Calculated properties

Q: What does r²SCAN give for MoTcCH (#156)?
A: The mean atomic volume is 9.4 Å3/atom.

Task: estimate the r²SCAN+rVV10 result for SrTh₂N₂F₄ (#139).
Answer: mean atomic volume 15.9 Å3/atom

Q: What does r²SCAN+rVV10 give for CsCd₄As₂I₃ (#131)?
A: The mean atomic volume is 35.6 Å3/atom.

Task: estimate the r²SCAN+rVV10 result for Rb2TeI2Cl4 (C2/m).
Answer: mean atomic volume 33.7 Å3/atom

Task: estimate the r²SCAN+rVV10 result for LiGeBr₃ (#173).
Answer: mean atomic volume 26.9 Å3/atom

Q: What does r²SCAN give for ScFe2 (Fd-3m)?
A: The mean atomic volume is 14.5 Å3/atom.
In experiments on it, the volume is 14.53 Å³/atom (diffraction).

Q: What does r²SCAN give for Sr₄Zr₃(CN₂)₁₀ (#18)?
A: The mean atomic volume is 16.4 Å3/atom.

Task: estimate the r²SCAN result for Zn2SbN3 (Imm2).
Answer: mean atomic volume 12.9 Å3/atom

Task: estimate the r²SCAN result for LuInGa₂ (#123).
Answer: mean atomic volume 20.0 Å3/atom

Q: What does r²SCAN give for LuMg₂Zn₄ (#139)?
A: The mean atomic volume is 17.8 Å3/atom.

Q: What does r²SCAN give for CaLaNSe (R3m)?
A: The mean atomic volume is 22.0 Å3/atom.

Task: estimate the r²SCAN+rVV10 result for K2Se2 (Cmce).
Answer: mean atomic volume 32.8 Å3/atom